compound; space group; case; theory; remark; result; observed
trigonal BiGeSb3Te7; No. 156; -; rev-vdW-DF2; -; "lattice parameter a 4.325 Å; c-axis lattice parameter 23.74 Å; theoretical density 6.651 g cm⁻³; mean distance to the closest neighbouring atom 3.044 Å; d_min(Sb–first shell) 3.027 Å; longest Sb–X distance (X = first-shell neighbor) 3.197 Å"; -
hexagonal BInNSb; No. 187; -; vdW-DF-cx; -; lowest ω_opt(Γ) (< 0 if imaginary) -196.4 cm⁻¹; -
cubic Mo-Pt-Al compound Mo6PtAl; No. 200; -1.5% uniaxial strain along [110]; PET-OMat-S (machine-learned potential); -; atomic volume 15.5 Å^3/atom; -
tetragonal Fe-Co-Ni compound Fe2Co3Ni3; No. 99; -3% biaxial strain in the (001) plane; EAM (force field); -; atomic volume 10.9 Å^3/atom; -
cubic Ru-Cu-Al compound RuCu2Al; No. 225; -; MACE-MPA-0 (machine-learned potential); -; atomic volume 13.0 Å^3/atom; -
orthorhombic GeSc2SeTe3; No. 44; -0.8% uniaxial strain along [010]; DFT-r2SCAN; -; calculated smallest direct gap 0.550 eV; -
rhombohedral BGaNP; No. 160; on the lattice of AlBNP; HSE06@PBE; -; calculated VBM–CBM gap 1.79 eV; -
monoclinic indium(II) selenide; -; +0.75% uniaxial strain along [010]; DFT-PBE; -; calculated VBM–CBM gap 0.53 eV; unstrained InSe (phase not stated): band gap = 1.32 eV (0 K)
orthorhombic TiV2NbO8 (titanium vanadium niobium oxide); No. 65; -; SCAN; doubtful: it includes the strain energy of another functional's geometry; formation energy from the elements -2.89 eV per atom; -
rhombohedral ordered Zn0.5Hg0.5S0.5Te0.5; No. 160; -; PET-OMAD-S (machine-learned potential); -; formation energy from the elements -0.34 eV per atom; -
Ca2BiCl; P3m1; on the lattice of Ca2SbCl; GW (G0W0@PBEsol); -; calculated VBM–CBM gap 1.38 eV; -
monoclinic ordered CoGe1.75Si0.25; No. 5; -0.75% uniaxial strain along [100]; DFT-PBE; -; "density of states N(E) averaged over approximately EF ± 0.4 eV 0.425 states/eV per atom; elastic strain energy 0.569 meV/atom; uniaxial stress (tension positive) -1.353 GPa"; -
hexagonal tungsten dinitride; No. 187; +1% uniaxial strain along [1-100]; DFT-PBEsol; -; atomic volume 9.5 Å^3/atom; unstrained WN2 (R-3m): volume = 13.18 Å³/atom (diffraction)
rhombohedral ordered PbZr0.5Ti0.5O3; No. 160; -; PBE0; -; calculated smallest direct gap 5.090 eV; -
tetragonal lithium aluminum ditelluride; No. 122; -; DFT-PBEsol; -; θD^el 188.8 K; -
alpha-germanium(II) selenide; -; -; DFT-HSE06; -; calculated smallest direct gap 1.430 eV; smallest direct gap = 1.21 eV (orthorhombic layered, 300 K, photoreflectance)
CuAl; P4/mmm; -; DFT-PBEsol; -; density of states N(E) averaged over approximately EF ± 0.2 eV 0.317 states/eV per atom; -
orthorhombic caesium tetrabromozincate; No. 62; +0.5% uniaxial strain along [010]; DFT-r2SCAN; -; calculated VBM–CBM gap 4.55 eV; -
tetragonal Sr2NbTiO6 (strontium niobium titanium oxide); No. 123; -1% uniaxial strain along [001]; DFT-PBEsol; -; "density of states N(E) averaged over approximately EF ± 0.2 eV 0.191 states/eV per atom; elastic strain energy 1.312 meV/atom; uniaxial stress (tension positive) -3.377 GPa"; -
tetragonal ZrTaCoSi2 (zirconium tantalum cobalt silicide); No. 119; -2% biaxial strain in the (001) plane; DFT-PBE; -; atomic volume 15.7 Å^3/atom; -
tetragonal W-Co-Pt-Ni compound WCo3PtNi3; No. 115; -; WC; -; net spin moment 0.39 μB per atom; -
PdF2-type magnesium difluoride; -; at 5 GPa; DFT-PBEsol; -; calculated VBM–CBM gap 7.16 eV; MgF2 (P42/mnm) at ambient pressure: band gap = 12.0 eV
trigonal CCa2OSr; No. 156; -; DFT-PBEsol; -; atomic volume 24.6 Å^3/atom; -
Cu2CdSnO4; P-3m1; -1% uniaxial strain along [1-100]; DFT-PBEsol; -; average transverse strain 0.277 %; -